Simulation summary

## W3SSe5, nanosheet
HSE06@PBE results
remark: doubtful
ionization energy: 5.3 eV

## monoclinic WMo3O12 (Pm)
DFT (LDA) results
calculated bandgap energy: 1.3 eV

## rhombohedral CdMgSn2O6 (R3), +2.4% biaxial strain in the (11-20) plane, other dimensions held
hybrid DFT (HSE06) results
calculated minimum direct band gap: 2.970 eV

## rhombohedral SnGeSeTe (R3m), +3% biaxial strain in the (0001) plane, other dimensions held
MACE-MPA-0 (machine-learned potential) results
energy difference ΔE with respect to the unstrained lattice: 12.98 meV per atom
mean in-plane stress σ∥ (positive = tensile): 2.296 GPa

## trigonal Ge3Si (P-3m1)
DFT (PBE) results
remark: without LO-TO splitting
top zone-centre optical mode: 383 cm⁻¹

## Zn2SSe (P-4m2), +1.5% biaxial strain in the (100) plane
WC results
calculated minimum direct band gap: 1.331 eV

## GeBrI, sheet, +1% biaxial strain in its plane
DFT (PBEsol) results
mean distance to the closest neighbouring atom: 2.868 Å
separation of the outermost nuclei along the surface normal: 3.276 Å
shortest I–X distance (X in the first shell): 2.975 Å
first-shell I bond distance (max.): 2.975 Å

## orthorhombic La2Ru6InSi3 (Pmm2)
DFT (PBEsol) results
length of lattice vector a: 3.722 Å
cell parameter along the b axis: 5.578 Å
c-axis length: 10.03 Å
crystallographic density Dx: 8.642 g cm⁻³
mean distance to the closest neighbouring atom: 2.570 Å
shortest La–X distance (X in the first shell): 3.132 Å

## rhombohedral NdLa (R-3m)
MACE-MPA-0 (machine-learned potential) results
elastic stiffness coefficient c44: 15.80 GPa
polycrystalline Poisson's ratio ν (Hill average): 0.232
polycrystalline longitudinal sound velocity: 2.826 km/s
transverse sound velocity vt of the polycrystalline aggregate: 1.669 km/s
Debye temperature from elastic constants: 166.4 K

## Mg3MnFeO5 (Cm)
PBE+U results
atomic volume: 10 Å^3/atom

## ZrNbF6 (Fm-3m), -0.5% biaxial strain in the (111) plane
DFT (PBE) results
length of lattice vector a: 8.358 Å
crystallographic density Dx: 3.393 g cm⁻³
mean distance to the closest neighbouring atom: 2.084 Å
shortest Zr–X distance (X in the first shell): 2.082 Å
first-shell Zr bond distance (max.): 2.082 Å
relative change in the (111) interplanar spacing: 0.926 %

## zinc telluride
DFT (r2SCAN) results
bulk modulus B0: 50 GPa
experimental value: bulk modulus = 51 GPa